formula & symmetry & case & method & remark & result & experimental value \\
\hline
PdSn4 & Ccce & axes c < a < b & r2SCAN & - & lattice constant a 6.484 Å; lattice constant b 11.571 Å; lattice constant c 6.433 Å & a = 6.441 Å (298 K, Bond X-ray diffractometry, on the paper's own axes) \\
wurtzite-type GaN containing Si at 6.25% of cation sites and charge-balancing cation vacancies at 2.08% of cation sites & - & stress-free, one quasi-random Ga44Si3N48 cell & r2SCAN+rVV10 & not checked against measurements & lattice constant a 3.161 Å; lattice constant c 5.154 Å & - \\
vacancy-compensated Ca-doped Pca2₁ HfO2, Ca on 9.38% of cation sites and vacancies on 4.69% of O sites & - & stress-free, one quasi-random Hf29Ca3O61 cell & PBEsol & not checked against measurements; the polar phase is strongly distorted; a more distorted form of the stress-free polar phase is lower & lattice constant a 5.191 Å; lattice constant b 5.058 Å; lattice constant c 5.098 Å & - \\
Rb2Au3 & Immm & axes a < b < c & r2SCAN & - & lattice constant a 4.995 Å; lattice constant b 5.510 Å; lattice constant c 10.589 Å & a = 4.942, b = 5.442, c = 10.601 Å (diffraction, on the paper's own axes) \\
Y-substituted Al0.83Sc0.17N in the rocksalt structure (Y cation-site fraction 16.7%) & - & stress-free, one quasi-random Al32Sc8Y8N48 cell & LDA & not checked against measurements & lattice constant a 4.268 Å & - \\
CuAu-type MgIn & - & - & RPBE & - & lattice constant a 3.321 Å; lattice constant c 4.442 Å & a = 3.25, c = 4.39 Å (NaBi type) \\
Si-substituted anatase TiO2 (1 Si on Ti sites per 8 formula units) & - & (101) film at -2% biaxial strain, space group Cm, the ideal anatase cell's axes & LDA & not checked against measurements & lattice constant a 3.735 Å; lattice constant b 3.627 Å; lattice constant c 9.346 Å; volume per formula unit 31.61 Å³; largest deviation of a cell angle from 90° 2.6 degrees & - \\
polar orthorhombic (Pca21) ZrO2 with Sr on 3.12% of the cation sites and Mo on 3.12% of the cation sites & - & stress-free, one quasi-random Zr30SrMoO64 cell & r2SCAN+rVV10 & not checked against measurements & lattice constant a 5.286 Å; lattice constant b 5.074 Å; lattice constant c 5.099 Å & - \\
zinc blende GaN with In on 4.17% of the cation sites & - & stress-free, one quasi-random Ga46In2N48 cell & LDA & not checked against measurements & lattice constant a 4.477 Å & - \\
wurtzite-type AlN doped with magnesium on 4.17% of the cation sites and oxygen on 4.17% of the anion sites & - & stress-free, one quasi-random Al46Mg2N46O2 cell & LDA & not checked against measurements & lattice constant a 3.097 Å; lattice constant c 4.948 Å & - \\
Nb3Si2 & P4/mbm & - & r2SCAN & - & lattice constant a 6.730 Å; lattice constant c 3.505 Å & - \\
Ba-doped Sr3Ti2O7 (Ruddlesden-Popper phase, 1 Sr replaced per 2 formula units) & - & stress-free, space group Cmmm, the ideal Ruddlesden-Popper cell's axes a ≤ b & PBEsol & not checked against measurements & lattice constant a 3.906 Å; lattice constant b 3.906 Å; lattice constant c 20.304 Å; volume per formula unit 154.92 Å³; mean bond angle at the anions that join octahedra 178.9 degrees & - \\
polar orthorhombic (Pca21) ZrO2 with uncompensated vacancies on 3.12% of the O sites & - & stress-free, Zr32O62 cell & r2SCAN+rVV10 & not checked against measurements & lattice constant a 5.269 Å; lattice constant b 5.063 Å; lattice constant c 5.064 Å & - \\
polar orthorhombic (Pca21) ZrO2 with Ba on 3.12% of the cation sites and compensating vacancies on 1.56% of the O sites & - & (001) film at +1% biaxial strain, one quasi-random Zr31BaO63 cell & r2SCAN & not checked against measurements & lattice constant a 5.361 Å; lattice constant b 5.125 Å; lattice constant c 5.096 Å & - \\
(111)-oriented SrTiO3/LaAlO3 perovskite superlattice & - & 1 and 1 cation planes in turn, stress-free, space group I-4, pseudocubic axes a ≤ b ≤ c & LDA & not checked against measurements & lattice constant a 3.786 Å; lattice constant b 3.786 Å; lattice constant c 3.821 Å; volume per formula unit 54.78 Å³; mean bond angle at the anions that join octahedra 170.3 degrees & - \\
wurtzite GaN co-doped with Mg (6.25% of cation sites) and Mo (2.08% of cation sites) & - & stress-free, one quasi-random Ga44Mg3MoN48 cell & HSE06 & not checked against measurements & lattice constant a 3.202 Å; lattice constant c 5.188 Å & - \\
Ta (tantalum) & Im-3m & under a constant hydrostatic pressure of 8 GPa & RPBE & - & lattice constant a 3.294 Å & Ta (bcc, Im-3m) at ambient pressure: a = 3.306 Å (293 K) \\
wurtzite AlN co-doped with Mg (37.5% of cation sites) and Mo (12.5% of cation sites) & - & stress-free, one quasi-random Al24Mg18Mo6N48 cell & LDA & not checked against measurements; an electronic state is unsure & lattice constant a 3.253 Å; lattice constant c 4.912 Å & - \\
CaNi2P2 & I4/mmm & - & r2SCAN & - & lattice constant a 3.888 Å; lattice constant c 9.322 Å & a = 3.916, c = 9.363 Å \\
Y-doped zinc-blende Al0.75Sc0.25N (4.17% of cations replaced) & - & stress-free, one quasi-random Al34Sc12Y2N48 cell & r2SCAN+rVV10 & not checked against measurements & lattice constant a 4.526 Å & - \\
(11-20) 180° domain wall in wurtzite Al0.750Gd0.250N & - & the armchair inversion boundary, one random arrangement of 240 sites & r2SCAN+rVV10 & - & lattice constant a (of a single domain) 3.286 Å; lattice constant c (of a single domain) 5.185 Å & - \\
vacancy-compensated Sr-doped Pca2₁ ZrO2, Sr on 3.12% of cation sites and vacancies on 1.56% of O sites & - & stress-free, one quasi-random Zr31SrO63 cell & HSE06 & not checked against measurements & lattice constant a 5.279 Å; lattice constant b 5.064 Å; lattice constant c 5.107 Å & - \\
In-substituted GaN in the rocksalt structure (In cation-site fraction 25%) & - & stress-free, one quasi-random Ga36In12N48 cell & r2SCAN+rVV10 & not checked against measurements & lattice constant a 4.369 Å & - \\
wurtzite-type AlN doped with calcium on 2.08% of the cation sites and oxygen on 2.08% of the anion sites & - & stress-free, one quasi-random Al47CaN47O cell & LDA & not checked against measurements & lattice constant a 3.101 Å; lattice constant c 4.952 Å & - \\